DFT (LDA) predicts that Co1 Cu6 Pt1 (No. 187) ((0001) in-plane biaxial strain of +1.5%) has a near-Fermi-level density of states (DOS, window half-width ≈ 0.2 eV) of 0.843 states/eV per atom, a spin polarisation near the Fermi level of -66.33 % and a largest on-site spin moment of 1.465 Bohr magnetons.
MEAM (force field) gives wurtzite carborundum (ε_[11̄00] = -2%, uniaxial) a cell volume per atom of 10.2 Å³ per atom. As measured, unstrained SiC (P63mc) has a volume of 10.34 Å³/atom (diffraction).
DFT (PBE) gives face-centered cubic palladium an elastic stiffness coefficient c44 of 65.32 GPa, a Poisson's ratio (Hill) of 0.381, a v_L (polycrystal) of 4.474 km/s, a transverse elastic wave velocity in the polycrystal of 1.961 km/s and a Debye characteristic temperature from elastic data of 265.3 K. When it is measured, the C44 is 71.37 GPa (single crystal, 293 K, ultrasonic), the Poisson's ratio is 0.393 (polycrystal, 291 K, pure, cast), the longitudinal speed of sound is 4540 m/s (fcc, 293 K), the transverse speed of sound is 1.958 km/s (298 K, quasi-isotropic) and the Debye temperature is 273 K (bulk value, not surface).
DFT (PBEsol) predicts that Ba2 Nb2 O7 (No. 36) has a calculated electronic band gap of 2.64 eV.
SevenNet-0 (machine-learned potential) predicts that Ba2 O6 Sc1 Ta1 (No. 123) has an elastic stiffness coefficient c44 of 83.47 GPa.
DFT (PBEsol) gives Ge4 Si1 Sn3 (No. 8) ((001) in-plane biaxial strain of -1%) an energy difference ΔE with respect to the unstrained lattice of 1.768 meV atom⁻¹ and an average in-plane stress (tensile positive) of -1.043 GPa.
PBE+U gives Ni2 O7 Sr4 (No. 64) a net magnetization of 0.15 Bohr magnetons per atom.
DFT (PBEsol) gives CdSnGe2O7 (C2) (+2% uniaxial strain along [100]) an average electron effective mass of 0.24 m_0.
DFT (PBE) predicts that B1 La1 N1 Ni1 (No. 129) ((100) in-plane biaxial strain of +1.5%) has a cell volume per atom of 13.3 Å³ per atom. When unstrained B1 La1 N1 Ni1 (P4/nmm) is measured, the volume is 13.29 Å³/atom (diffraction).
r2SCAN+rVV10 predicts that willemite-II trisilicon tetranitride (biaxially strained by +3% in the (001) plane, cell otherwise fixed) has an energy difference ΔE with respect to the unstrained lattice of 31.53 meV atom⁻¹ and an average in-plane stress (tensile positive) of 16.77 GPa.
PBE+D3(BJ)-ATM gives P2O3 (P-3m1) a calculated electronic band gap of 0.00 eV.
DFT (PBE) predicts that a 2D sheet of Bi1 Sb1 Se3 (in-plane strain: +3%, biaxial) has a mean nearest-neighbor separation of 2.886 angstrom, a thickness t measured between outermost atomic centres of 6.782 angstrom, a shortest Se nearest-neighbour distance of 2.798 angstrom and a distance from Se to its farthest first-shell neighbor of 3.098 angstrom.
DFT (PBE) predicts that hcp ruthenium metal ((101̄0) in-plane biaxial strain of -2.4%) has a cell volume per atom of 13.3 Å³ per atom. In experiments on unstrained Ru (P63/mmc), the volume is 13.55 Å³/atom (diffraction).
DFT (r2SCAN) predicts that As1 Si1 V6 (No. 200) has an E_form of -0.52 eV per atom.
PET-MAD-S 1.6 (machine-learned potential) predicts that Al1 N3 Sc2 (No. 71) (ε_[001] = -0.5%, uniaxial) has an energy difference ΔE with respect to the unstrained lattice of 0.347 meV atom⁻¹ and a uniaxial tensile stress (negative in compression) of -2.207 GPa.
DFT (PBE) gives Cu2 Mg1 (No. 139) (ε_[100] = +3%, uniaxial) a calculated electronic band gap of 0.00 eV. When unstrained Cu2 Mg1 (Fd-3m) is measured, the band gap is 0 eV (metallic, no gap).
r2SCAN+D3(BJ) predicts that Nb1 Re1 S8 W2 (No. 25) ((010) in-plane biaxial strain of -0.8%) has a distance from W to its farthest first-shell neighbor of 2.413 angstrom and a strain perpendicular to the (010) plane of 0.110 %.
DFT (r2SCAN) gives Ba2 O6 Sn1 Ti1 (No. 123) (under 8 GPa) a harmonic average of the effective mass of holes over crystal directions of 1.082 m_0.
PW91 gives MgZnSn2O6 (Cm) (remark: doubtful: it includes the strain energy of another functional's geometry) an E_form of -1.76 eV per atom.
DFT (r2SCAN) predicts that Au3Zn (Pm-3m) (on the lattice of Au3Cd) (remark: doubtful) has a Fermi velocity averaged over the Fermi surface of 10.63 10⁵ m/s.
DFT (PBE) predicts that NbSnSi4Ge6 (C222) has a calculated electronic band gap of 0.00 eV.
DFT (PBEsol) predicts that Nb2 O9 Sr3 Ti1 (No. 164) has an E_form of -3.09 eV per atom.
DFT (PBEsol) predicts that Ga1 N3 Sc1 Y1 (No. 156) has a calculated smallest direct gap of 1.745 eV.
DFT (LDA) predicts that CuAu-ordered AlGaN₂ has a cell volume per atom of 10.9 Å³ per atom.